Formula & Symmetry & Case & Theory & Remark & Result & measured \\
\hline
CrPtSe$_{4}$ & - & two-dimensional structure & DFT-r2SCAN & - & largest spin moment on one atom 2.767 μB & - \\
Ag$_{3}$W & Fm-3m, cubic & - & DFT-PBEsol & - & density 12.97 g/cm³; mean distance to the nearest neighbour 2.763 Å; lattice constant a 6.382 Å; mean distance from W to its 8 nearest neighbours 2.763 Å; mean distance from Ag to its 8 nearest neighbours 2.763 Å & - \\
Ge$_{6}$SiC & P3m1, trigonal & point defect P$_{Ge}$ (site 5 of 6), 1 in 24 & MACE-MPA-0 (machine-learned potential) & - & substitution energy -0.39 eV & - \\
LiCaP & P31m, trigonal & neutral point defect Vac$_{Li}$, 27-atom cell & DFT-r2SCAN & - & calculated widest gap near the Fermi level 1.786 eV; calculated gap between filled and empty levels 0.000 eV & - \\
TiMoN2 & P-3m1 & (10-10) surface, 9.7 Å film & rVV10 & doubtful: it includes the strain energy of another functional's geometry & surface energy 2.26 J/m2 & - \\
ScAg$_{2}$Al & Fm-3m, cubic & - & DFT-PBEsol & - & density of states within about 0.2 eV of the Fermi level 0.390 states/eV per atom; mean Fermi velocity 6.114 10⁵ m/s & - \\
ScSbTe$_{3}$ & - & point defect Pb$_{Sc}$ in a sheet, 1 in 4 & DFT-PBEsol & doubtful & work function 5.32 eV & - \\
(100) lanthanum aluminum oxide surface & I4/mcm, tetragonal & 8.1 Å film & DFT-PBE & - & electron affinity 2.38 eV & - \\
(11-20) CoFe surface & P-6m2, hexagonal & 6.1 Å film & DFT-PBE & doubtful & mean distance to the nearest neighbour 2.349 Å; distance between the film's outermost nuclei 4.728 Å; shortest distance between two atoms 2.313 Å & - \\
Zr3S4Se2 & - & neutral Se vacancy in a sheet, 27-atom cell & DFT (LDA) & - & calculated widest gap near the Fermi level 1.015 eV; calculated gap between filled and empty levels 0.000 eV & - \\
(010) Pt$_{2}$GeSi surface & P2$_{1}$/m, monoclinic & 5.5 Å film & DFT (LDA) & doubtful: it includes the strain energy of another functional's geometry & surface energy 1.57 J/m2 & - \\
ScZrGa2Ge2 & Amm2 & (010) surface, 5.8 Å film & DFT (LDA) & doubtful: it includes the strain energy of another functional's geometry & surface energy 1.52 J/m2 & - \\
Mg$_{3}$Mn$_{2}$O$_{5}$ & C2/m, monoclinic & - & DFT-PBEsol & not the ground state & largest spin moment on one atom 4.423 μB & - \\
AlGaN$_{2}$ & R-3m, rhombohedral & - & r2SCAN+D3(BJ) & - & shear modulus (Hill average) 196.7 GPa; Young's modulus (Hill average) 473.8 GPa; elastic constant C11 593.1 GPa; elastic constant C12 130.1 GPa; elastic constant C13 78.40 GPa; elastic constant C33 644.7 GPa & - \\
CdZn$_{2}$SeTe$_{2}$ & P3m1, trigonal & - & DFT-PBEsol & - & lowest optical phonon at the zone centre (negative if imaginary) 29.62 cm⁻¹ & - \\
VTiCN & R3m & - & DFT-PBEsol & - & density of states within about 0.4 eV of the Fermi level 0.422 states/eV per atom & - \\
Ge$_{4}$Te$_{3}$Se & - & two-dimensional structure & PBE0@PBE & - & ionization energy 4.79 eV & - \\
In$_{3}$GaTe$_{2}$Se$_{2}$ & P3m1, trigonal & neutral point defect In$_{Te}$ (next to 3 In), 32-atom cell, from the pure elements & SevenNet-l3i5+D3(BJ) (machine-learned potential) & - & formation energy 1.27 eV & - \\
LiF & Fm-3m & (110) surface, 15.6 Å film & HSE06@PBE & - & calculated band gap 8.08 eV & bulk LiF (Fm-3m): band gap = 13.6 eV (direct, at zone centre) \\
niobium(IV) selenide & - & point defect As$_{Se}$ in a sheet, 12.5% As & optB88-vdW & - & density of states within about 0.4 eV of the Fermi level 0.755 states/eV per atom & - \\
NaBaP & P-62m, hexagonal & - & DFT (LDA) & - & volume 26.8 Å³/atom & volume = 28.37 Å³/atom (diffraction) \\
In5P3As2 & Cm & (010) surface, 4.3 Å film & PET-MAD-S 1.6 (machine-learned potential) & - & surface energy 0.55 J/m2 & - \\
Cd2AsCl & P3m1 & (11-20) surface, 4.5 Å film & MACE-MPA-0 (machine-learned potential) & - & surface energy 0.08 J/m2 & - \\
Sn$_{3}$GeSi$_{2}$N$_{8}$ & Pm, monoclinic & point defect Sb$_{Si}$ (site 1 of 2), 1 in 4 & MACE-MPA-0 (machine-learned potential) & - & substitution energy 4.19 eV & - \\
delafossite AgAlO2 & R-3m & neutral Ag vacancy, 28-atom cell & TPSS & - & calculated widest gap near the Fermi level 1.727 eV; calculated gap between filled and empty levels 0.000 eV & undoped AgAlO2 (3-layer polytype, R-3m): band gap = 3.2 eV (powder, diffuse reflectance) \\
RbZn$_{4}$As$_{3}$ & P4/mmm, tetragonal & neutral point defect As$_{Zn}$, 32-atom cell, from the pure elements & SevenNet-l3i5 (machine-learned potential) & - & formation energy 1.05 eV & - \\
HfPtSe$_{4}$ & C2/m, monoclinic & two-dimensional structure, 1 layer & HSE06@PBE & - & electron affinity 4.32 eV & - \\
zirconium(IV) telluride & P-3m1, trigonal & two-dimensional structure, 4 layers & PBE+D3(BJ) & - & mean distance to the nearest neighbour 2.890 Å; height between the outermost atoms 23.39 Å; mean spacing of the layers 6.574 Å & - \\
(001) rock-salt titanium monocarbide surface & Fm-3m, cubic & 6.4 Å film & DFT-PBEsol & - & surface energy 1.92 J/m2 & TiC (Fm-3m): mean surface energy = 1.19 J/m² (polycrystal) \\
(11-20) InAl$_{3}$N$_{4}$ surface & P3m1, trigonal & 6.4 Å film & PET-OMat-S (machine-learned potential) & - & surface energy 1.64 J/m2 & - \\
GeSiO4 & C2221 & neutral Ge interstitial, 24-atom cell & vdW-DF-cx & - & calculated widest gap near the Fermi level 2.428 eV; calculated gap between filled and empty levels 2.428 eV & - \\
hcp Tc & P63/mmc & (10-10) surface, 7.1 Å film & DFT-r2SCAN & - & work function 4.48 eV & Tc (P63/mmc): work function = 4.58 eV (polycrystal) \\